## orthorhombic GaPO4 (C222_1, No. 20)
r2SCAN results
main Raman peak position: 381 cm⁻¹
strongest Raman peak area as % of total spectral area: 43
scattering efficiency of the strongest Raman line: 74 ×10⁻⁹ per cm per sr
Raman efficiency summed over all modes: 170 ×10⁻⁹ per cm per sr
mean optical dielectric constant: 2.46
measured: GaPO4 (P3121): electronic permittivity 2.57 (optical)

## triclinic Sr6Ta2O11 (P1, No. 1)
r2SCAN results
main Raman peak position: 796 cm⁻¹
strongest Raman peak area as % of total spectral area: 11
scattering efficiency of the strongest Raman line: 28 ×10⁻⁹ per cm per sr
Raman efficiency summed over all modes: 250 ×10⁻⁹ per cm per sr
mean optical dielectric constant: 3.62

## monoclinic CdCN3H6I3 (Cc, No. 9)
r²SCAN+rVV10 and r²SCAN results
main Raman peak position: 114 cm⁻¹
strongest Raman peak area as % of total spectral area: 16
scattering efficiency of the strongest Raman line: 210 ×10⁻⁹ per cm per sr
Raman efficiency summed over all modes: 1300 ×10⁻⁹ per cm per sr
mean optical dielectric constant: 3.37

## L21 Cu2MnIn
r2SCAN results
main Raman peak position: 130 cm⁻¹

## 3R-GaSe
r²SCAN+rVV10 and r²SCAN results
main Raman peak position: 135 cm⁻¹
strongest Raman peak area as % of total spectral area: 74
scattering efficiency of the strongest Raman line: 4100 ×10⁻⁹ per cm per sr
Raman efficiency summed over all modes: 5500 ×10⁻⁹ per cm per sr
mean optical dielectric constant: 6.86
measured: GaSe (phase not stated): electronic permittivity 7 (single crystal, optical dielectric constant)

## cubic ordered In0.875Al0.125P (F-43m, No. 216)
r²SCAN+rVV10 and r²SCAN results
main Raman peak position: 305 cm⁻¹
strongest Raman peak area as % of total spectral area: 45
scattering efficiency of the strongest Raman line: 710 ×10⁻⁹ per cm per sr
Raman efficiency summed over all modes: 1600 ×10⁻⁹ per cm per sr
mean optical dielectric constant: 9.20

## ferroelectric BaAl2O4
r2SCAN results
main Raman peak position: 420 cm⁻¹
strongest Raman peak area as % of total spectral area: 16
scattering efficiency of the strongest Raman line: 14 ×10⁻⁹ per cm per sr
Raman efficiency summed over all modes: 87 ×10⁻⁹ per cm per sr
mean optical dielectric constant: 2.86

## KSb4F13 (I-4)
r2SCAN results
main Raman peak position: 532 cm⁻¹
strongest Raman peak area as % of total spectral area: 17
scattering efficiency of the strongest Raman line: 78 ×10⁻⁹ per cm per sr
Raman efficiency summed over all modes: 470 ×10⁻⁹ per cm per sr
mean optical dielectric constant: 2.58